PBEsol predicts that Sc2InYN4 (Cmmm, orthorhombic) has a volume of 12 Å³ per atom.
BLYP gives TlPbI2Br (P4/mmm, tetragonal) a volume of 52 Å³ per atom.
AM05 gives YScTa2O8 (P2, monoclinic) ((001) in-plane biaxial strain of -0.8%) a volume of 12 Å³ per atom.
PET-OMAD-S+D3(BJ) (machine-learned potential) gives InGaAl2N4 (P-42m) a volume of 12 Å³ per atom.
MACE-MPA-0 (machine-learned potential) predicts that Sc2InGaSe6 (P-6m2) has a volume of 26 Å³ per atom.
LDA predicts that Ta2Nb2AsBi3 (C2, monoclinic) ((001) in-plane biaxial strain of -1%) has a volume of 20 Å³ per atom.
LDA predicts that CaZn2P2 (P-3m1, trigonal) ((0001) in-plane biaxial strain of -1%) has a volume of 18 Å³ per atom. Measurements on unstrained CaZn2P2 (P-3m1) find a volume of 19.31 Å³/atom (diffraction).
PET-OMat-S (machine-learned potential) predicts that La3FeAl2O9 (P4/mmm) (-2.4% biaxial strain in the (001) plane) has a volume of 11 Å³ per atom.
r2SCAN gives ZrN (P63/mmc, hexagonal) ((11-20) in-plane biaxial strain of -1%) a volume of 12 Å³ per atom. In the lab, unstrained ZrN (Fm-3m) shows a volume of 11.99 Å³/atom (diffraction).
PET-OMat-S (machine-learned potential) predicts that AgInV2O6 (P4/mmm, tetragonal) has a volume of 11 Å³ per atom.
MACE-MPA-0 (machine-learned potential) gives L21 Ni2MnSn ((111) in-plane biaxial strain of +1.6%) a volume of 14 Å³ per atom. In the lab, unstrained Ni2MnSn (Fm-3m) shows a volume of 13.85 Å³/atom (diffraction).
SCAN predicts that CsKH6HfO6 (R3, rhombohedral) has a volume of 12 Å³ per atom.
MACE-MPA-0 (machine-learned potential) gives Mn3FeSi4 (R3, rhombohedral) a volume of 12 Å³ per atom.
LDA gives BP (P-6m2, hexagonal) a volume of 15 Å³ per atom. In experiments on BP (F-43m), the volume is 11.77 Å³/atom (diffraction).
GFN1-xTB (tight binding) predicts that GeSi7 (R3m, rhombohedral) has a volume of 22 Å³ per atom.
PBEsol gives AlB12C2 (R-3m, rhombohedral) a volume of 8 Å³ per atom.